Calculations on rhombohedral Ni<sub>2</sub>BaP<sub>2</sub>O<sub>8</sub> (space group R-3) (+1.5% (10-10) biaxial strain) with vdW-DF-cx yield a highest spin magnetic moment among all atomic sites of 1.548 μ_B. Experiment gives unstrained Ni2BaP2O8 (R-3) an ordered moment of 2 μB (for Ni, 4.2 K, neutron diffraction).
With r²SCAN, we obtain for rhombohedral FeBiO<sub>3</sub> (space group R3m) a highest spin magnetic moment among all atomic sites of 3.857 μ_B. Experimentally, FeBiO3 (R3c) has an ordered moment of 3.9 μB (for Fe, give or take 0.2, including the spin that spreads onto neighbouring oxygen, at 5 K, by inelastic neutron scattering, on a single crystal).
With HSE06, we obtain for NaV2S4 (space group P2/m) (on the lattice of NaCr2S4) a highest spin magnetic moment among all atomic sites of 1.510 μ_B.
Calculations on rhombohedral Gd<sub>2</sub>Mg<sub>3</sub>Ca<sub>3</sub> (space group R-3m) with GGA-PBEsol yield a highest spin magnetic moment among all atomic sites of 6.930 μ_B.
Calculations on rhombohedral CrTiI<sub>6</sub> (space group R3) with rVV10 yield a highest spin magnetic moment among all atomic sites of 3.058 μ_B.
Calculations on tetragonal Ba<sub>2</sub>Mn<sub>2</sub>Sb<sub>3</sub>Bi (space group I4mm) (-3% (001) biaxial strain) with GGA-PBE yield a highest spin magnetic moment among all atomic sites of 3.747 μ_B, an E<sub>strain</sub> of 14.03 meV per atom and a mean in-plane stress (negative in compression) of -2.447 GPa.
Calculations on rhombohedral AlFeLa<sub>2</sub>O<sub>6</sub> (space group R-3) with GGA-PBEsol (remark: doubtful: the run may have ended in a false, metastable or unconverged electronic or spin state) yield a highest spin magnetic moment among all atomic sites of 1.990 μ_B.
With GGA-PBEsol, we obtain for tetragonal ZrTi<sub>2</sub>SrO<sub>6</sub> (space group P4/mmm) (remark: doubtful) a highest spin magnetic moment among all atomic sites of 0.000 μ_B.
Calculations on triclinic Cr<sub>5</sub>Ca<sub>6</sub>O<sub>15</sub> (space group P1) with PBE+U yield a highest spin magnetic moment among all atomic sites of 2.850 μ_B.
Calculations on ilmenite-type NiMnO<sub>3</sub> (+1.6% (0001) biaxial strain) with r²SCAN yield a highest spin magnetic moment among all atomic sites of 2.766 μ_B. In experiments on unstrained NiMnO3 (R-3), the ordered moment is 2.2 μB (for Mn, neutron diffraction).
With GGA-PBE, we obtain for orthorhombic Fe<sub>5</sub>La<sub>4</sub>As<sub>8</sub> (space group Amm2) a highest spin magnetic moment among all atomic sites of 1.820 μ_B.
Calculations on tetragonal MnKCsF<sub>4</sub> (space group I4mm) (lattice parameters set to RbKMnF<sub>4</sub> values) with GGA-PBEsol yield a highest spin magnetic moment among all atomic sites of 4.436 μ_B.
With PBE+U, we obtain for triclinic VTl<sub>2</sub>KF<sub>6</sub> (space group P-1) a highest spin magnetic moment among all atomic sites of 1.890 μ_B.
Calculations on orthorhombic Ru<sub>8</sub>Gd<sub>3</sub>B<sub>2</sub>C<sub>4</sub> (space group Fmmm) with PBE+U yield a highest spin magnetic moment among all atomic sites of 6.930 μ_B.
Calculations on orthorhombic InNiRbF<sub>6</sub> (space group Imma) with PBE+U yield a highest spin magnetic moment among all atomic sites of 1.840 μ_B.
With GGA-PBE, we obtain for LiLa2RuO6 (space group P21/c) (-2.25% biaxial strain in the (010) plane, other dimensions held) a highest spin magnetic moment among all atomic sites of 1.445 μ_B, an E<sub>strain</sub> of 11.56 meV per atom and a mean in-plane stress (negative in compression) of -6.734 GPa. When unstrained LiLa2RuO6 (P21/c) is measured, the ordered moment is 2.2 μB (powder, for Ru, neutron diffraction).
With WC, we obtain for NiPt6Ge (space group P4/mmm) (remark: doubtful) a highest spin magnetic moment among all atomic sites of 0.704 μ_B.
With PBE+U, we obtain for monoclinic CrNaS<sub>2</sub>O<sub>8</sub> (space group C2/m) a highest spin magnetic moment among all atomic sites of 2.920 μ_B.
Calculations on rhombohedral TiNiCl<sub>6</sub> (space group R3) (-1.5% (0001) biaxial strain) with rev-vdW-DF2 yield a highest spin magnetic moment among all atomic sites of 1.381 μ_B, an E<sub>strain</sub> of 2.843 meV per atom and a mean in-plane stress (negative in compression) of -1.058 GPa.
Calculations on trigonal NiCrP<sub>8</sub> (space group P-31c) with GGA-PBE yield a highest spin magnetic moment among all atomic sites of 0.000 μ_B.
Calculations on V3NiC3 (space group Cmcm) with GGA-PBE yield a highest spin magnetic moment among all atomic sites of 0.000 μ_B.
With r²SCAN, we obtain for cubic NiO (space group Fm-3m) (+2% (001) biaxial strain) (remark: not the ground state) a highest spin magnetic moment among all atomic sites of 1.696 μ_B. As measured, unstrained NiO (rock salt, Fm-3m) has an ordered moment of 2 μB (for Ni).
Calculations on rhombohedral FeLiPO<sub>4</sub> (space group R-3) with LDA+U (remark: not the ground state) yield a highest spin magnetic moment among all atomic sites of 3.713 μ_B. In the lab, FeLiPO4 (Pnma) shows an ordered moment of 4.09 μB (for Fe).
Calculations on monoclinic MnCuSe<sub>2</sub>O<sub>6</sub> (space group P2<sub>1</sub>/c) with PBE+U yield a highest spin magnetic moment among all atomic sites of 4.590 μ_B.
Calculations on Cr2F5 (space group C2/c) (-1.5% uniaxial strain along [010]) with revPBE yield a highest spin magnetic moment among all atomic sites of 3.721 μ_B, an E<sub>strain</sub> of 1.449 meV per atom and a uniaxial stress (+ tensile, − compressive) of -2.163 GPa. Experimentally, unstrained Cr2F5 (C2/c) has an ordered moment of 2.66 μB (for Cr, 2 K, neutron powder diffraction).
Calculations on Nb3TiO8 (space group C2/m) (-3% biaxial strain in the (001) plane) with GGA-PBE (remark: doubtful) yield a highest spin magnetic moment among all atomic sites of 0.073 μ_B.
With r²SCAN, we obtain for rhombohedral SnNi<sub>3</sub>Cs<sub>2</sub>F<sub>12</sub> (space group R-3m) a highest spin magnetic moment among all atomic sites of 1.760 μ_B.
With GGA-PBEsol, we obtain for CaCoSi2O6 (space group C2/c) a highest spin magnetic moment among all atomic sites of 2.604 μ_B. Experiment gives CaCoSi2O6 (C2/c) an ordered moment of 3.3 μB (for Co, neutron powder diffraction).
With PBE+U, we obtain for triclinic VBaO<sub>3</sub> (space group P1) a highest spin magnetic moment among all atomic sites of 1.810 μ_B.
Calculations on Cr6AuGe4 (space group R-3m) with GGA-PBE yield a highest spin magnetic moment among all atomic sites of 0.000 μ_B.
Calculations on monoclinic SnBi<sub>2</sub>NiO<sub>6</sub> (space group Cm) with HSE06 (remark: not the ground state) yield a highest spin magnetic moment among all atomic sites of 1.706 μ_B.
Calculations on a free-standing 2D crystal of Bi<sub>2</sub>MnS<sub>4</sub> with GGA-PBE yield a highest spin magnetic moment among all atomic sites of 4.705 μ_B.